DFT results

NiO6Pb2W [Fm-3m, cubic] was studied in HSE06, where its ε_inf equals 6.00, its refractive index equals 2.45, its Δn equals 0.000, its below-gap reflectance equals 0.177 and its clamped-ion polarisability equals 18.8 Å³ per formula unit. Within r2SCAN, N2H9InP2O8 [Fdd2] is found to have a cell volume per atom of 8.9 Å3/atom. Experimentally, it has a volume of 8.87 Å³/atom (295 K, diffraction). Se3SiTl2 [P-1, triclinic] was studied in r²SCAN+rVV10, where its rms atomic displacement of thallium per Cartesian direction at 298 K equals 0.199 Å, its rms atomic displacement of silicon per Cartesian direction at 298 K equals 0.138 Å and its rms atomic displacement of selenium per Cartesian direction at 298 K equals 0.163 Å. Within HSE06 with spin–orbit coupling, BiO6Re2 [C2/c, monoclinic] is found to have an intrinsic Seebeck coefficient at 300 K with DOS scattering of 4 uV/K, an intrinsic Seebeck coefficient at 600 K with DOS scattering of 23 uV/K and an intrinsic Seebeck coefficient at 900 K with DOS scattering of 46 uV/K. BaMgO6SrTe [F-43m, cubic] was studied in r2SCAN, where its wavenumber of the highest-lying longitudinal polar phonon equals 742 1/cm. Negative charge carriers (e⁻) in Ca6O8Zr [Fm-3m, cubic] was studied in r²SCAN with spin–orbit coupling, where its S (300 K, doping 1e+18 cm⁻³) equals -562 uV/K, its S (300 K, doping 1e+19 cm⁻³) equals -366 uV/K, its S (300 K, doping 1e+20 cm⁻³) equals -180 uV/K and its S (300 K, doping 1e+21 cm⁻³) equals -52 uV/K. Electrons in CaLaBiTe [R3m] was studied in r²SCAN with spin–orbit coupling (remark: The undoped crystal's own electrons and holes change the coefficient by 10 μV/K or more up to 10¹⁸ per cm³ at 300 K, up to 10¹⁹ at 600 K and up to 10²⁰ at 900 K, and the second set's often at heavier doping and lower temperature too. Those values hang on the gap, and on giving electrons and holes the same relaxation time. r2SCAN usually makes a gap too narrow. HSE06 gives these bands a gap of 0.14 eV), where its maximum power factor per unit relaxation time (PF/τ) at 300 K equals 10 ×10¹⁰ W/(m K² s), its maximum power factor per unit relaxation time (PF/τ) at 600 K equals 27 ×10¹⁰ W/(m K² s) and its maximum power factor per unit relaxation time (PF/τ) at 900 K equals 48 ×10¹⁰ W/(m K² s). Within r²SCAN+rVV10, RhSbSe4 [C2/m, monoclinic] (300 K) is found to have a frequency ω at which the normalized cumulative κL reaches 50% of 54 1/cm and a frequency ω at which the normalized cumulative κL reaches 90% of 113 1/cm. Holes in KSrNb2O6F [Immm] was studied in r²SCAN with spin–orbit coupling, where its maximum power factor per unit relaxation time (PF/τ) at 300 K equals 9.0 ×10¹⁰ W/(m K² s), its maximum power factor per unit relaxation time (PF/τ) at 600 K equals 21 ×10¹⁰ W/(m K² s) and its maximum power factor per unit relaxation time (PF/τ) at 900 K equals 32 ×10¹⁰ W/(m K² s). CsF3Tl [Fm-3m, cubic] was studied in r2SCAN (remark: has imaginary modes), where its ε_inf equals 2.87, its refractive index equals 1.69, its Δn equals 0.000, its below-gap reflectance equals 0.066, its clamped-ion polarisability equals 10.1 Å³ per formula unit and its wavenumber of the highest-lying longitudinal polar phonon equals 428 1/cm. Within r2SCAN, B5CuO10Tb [Ibam, orthorhombic] (600 K) is found to have a median velocity of phonons carrying heat along the worst-conducting direction of 2.3 km s⁻¹ and a κ-weighted median phonon lifetime for transport along the least conductive direction of 2.6 ps. Within r2SCAN, Ag2BaGeS4 [I222, orthorhombic] is found to have a position of the strongest Raman peak of 357 1/cm, an area % of the strongest Raman peak of 48, a differential Raman cross section per unit volume of the strongest line of 2100 ×10⁻⁹ per cm per sr, a summed Raman efficiency ΣS_i (all peaks) of 4400 ×10⁻⁹ per cm per sr and a Tr(ε∞)/3 of 5.89.